Computed values

Formula	Symmetry	System	Theory	Remark	Result	experiment
D03 Fe3Ga	Fm-3m	Mo substituting for Ga, 1 in 8	DFT (PBEsol)	-	density of states within about 0.4 eV of the Fermi level 0.962 states/eV per atom; spin polarisation near the Fermi level -19.92 %; net spin moment of the cell 44.99 μB; largest spin moment on one atom 2.524 μB	-
La6NbO12	R-3	-	optPBE-vdW	-	density of states within about 0.4 eV of the Fermi level 0.898 states/eV per atom	-
1T-TaS₂	-	Pb_{Ta}, 1 in 18	optB88-vdW	doubtful: the cells may differ in a second way, such as a distortion that only some of them made, so their differences needn't come from the stated change	density of states within about 0.4 eV of the Fermi level 0.430 states/eV per atom	-
Co₉Ir₅	P3m1, #156	Au_{Ir} (site 3 of 5), 6.67% Au	DFT (r2SCAN)	-	density of states within about 0.4 eV of the Fermi level 0.829 states/eV per atom; spin polarisation near the Fermi level -40.77 %; net spin moment of the cell 59.13 μB; largest spin moment on one atom 2.100 μB	-
ScSe	P63/mmc	(11-20) surface, 3.7 Å film	DFT (r2SCAN)	-	density of states within about 0.4 eV of the Fermi level 0.669 states/eV per atom	-
V₂WO₆	P4₂/mnm, #136	-	DFT (PBEsol)	-	density of states within about 0.4 eV of the Fermi level 0.564 states/eV per atom; spin polarisation near the Fermi level 46.15 %; largest spin moment on one atom 1.286 μB	ordered moment 0.9 μB (for V, neutron powder diffraction)
RuRh5Pd2	I4/mmm	neutral Ru vacancy, 32-atom cell	DFT (PBEsol)	-	density of states within about 0.4 eV of the Fermi level 1.330 states/eV per atom	-
Ni₄Ti₄Ge₃Si	Pm, #6	Au_{Ni} (site 1 of 4), 1 in 8	DFT (r2SCAN)	-	density of states within about 0.4 eV of the Fermi level 0.543 states/eV per atom	-
Zn₂AgLa	Fm-3m, #225	V_{La}×, 32-atom cell	r2SCAN+rVV10+SOC	-	density of states within about 0.4 eV of the Fermi level 0.537 states/eV per atom	-
CaAg2Ga2	P4/nmm	neutral Ga vacancy (4-fold site), 30-atom cell	DFT (PBEsol)	-	density of states within about 0.4 eV of the Fermi level 0.469 states/eV per atom	-
rocksalt TaC	-	Zr_{Ta}, 1 in 27	DFT (r2SCAN)	-	density of states within about 0.4 eV of the Fermi level 0.298 states/eV per atom	-
Nb3Mo2	I4/mmm	neutral Mo vacancy, 25-atom cell	DFT (r2SCAN)	-	density of states within about 0.4 eV of the Fermi level 0.840 states/eV per atom	-